Calculated properties

As measured, C6H2F4 (P21/c) has a = 4.472, b = 10.285, c = 6.342 Å (single crystal, 135 K, single-crystal diffraction, on the paper's own axes).
Task: estimate the rVV10 result for C6H2F4 [P21/c].
Answer: lattice parameter a 4.451 Å, b 10.03 Å, density ρ 1.906 g/cm3, average nearest-neighbour interatomic distance 1.271 Å and ∠(a, c) of the conventional cell 107.3 deg

Q: What does r²SCAN give for NaCdI3 [R-3] (-1% biaxial strain in the (0001) plane) (remark: doubtful)?
A: The hole effective mass mh* harmonically averaged over directions is 0.973 m₀.

When In2Pt (Fm-3m) is measured, the volume is 21.48 Å³/atom (diffraction).
Task: estimate the r²SCAN result for In2Pt [I4/mcm].
Answer: volume per atom 20.5 Å³ per atom

Task: estimate the PET-OMat-S (machine-learned potential) result for Ru2Ni3 [Immm].
Answer: bulk elastic modulus 229 GPa

Q: What does r²SCAN give for beta-Cr2P2O7?
A: The magnetic moment per atom is 0.73 μB per atom.

Q: What does MACE-MPA-0 (machine-learned potential) give for Hf4NiPd7Al4 [P-43m] (remark: without LO-TO splitting)?
A: The top zone-centre optical mode is 263 cm⁻¹.

Q: What does HSE give for Lu6Se5 [C2/m] (under biaxial strain of -1.6% in the (001) plane)?
A: The density of electronic states g(E) within roughly 0.4 eV on either side of the Fermi level is 0.448 states/eV per atom.

Task: estimate the HSE result for YSc2GaN4 [P1] (P1-ordered, unlike-pair fraction 50%).
Answer: volume per atom 11.8 Å³ per atom

Task: estimate the r2SCAN+D3(BJ) result for In4TeSe2S [P3m1].
Answer: lattice parameter a 4.060 Å, c 17.02 Å, density ρ 5.309 g/cm3 and average nearest-neighbour interatomic distance 2.666 Å

Task: estimate the GGA-PBEsol result for CrGa2As2 [Ibam].
Answer: volume per atom 17.0 Å³ per atom

Q: What does SevenNet-0 (machine-learned potential) give for HfZrO4 [Cmmm]?
A: The bulk elastic modulus is 189 GPa.

Q: What does r²SCAN give for Ta2Co3Al [Cmmm]?
A: The density ρ is 11.94 g/cm3, the average nearest-neighbour interatomic distance is 2.481 Å, the lattice parameter a is 4.229 Å, the b is 13.21 Å, the c is 2.818 Å and the average Ta-site bond length (8 nearest neighbors) is 2.636 Å.

Task: estimate the HISS result for C8H10N2 [P21/c] (at 8 GPa).
Answer: calculated Eg (direct) 7.452 eV and hole effective mass mh* harmonically averaged over directions 1.116 m₀

Q: What does GGA-PBEsol give for In2AlP3 [Cm]?
A: The formation energy per atom is -0.31 eV atom⁻¹.

Task: estimate the HSE result for MgLa2TiO6 [R-3].
Answer: calculated VBM–CBM gap 4.95 eV

Task: estimate the vdW-DF2 result for Ca2TeF2 [P-3m1] (under biaxial strain of -1% in the (11-20) plane).
Answer: electron effective mass m* 0.48 m₀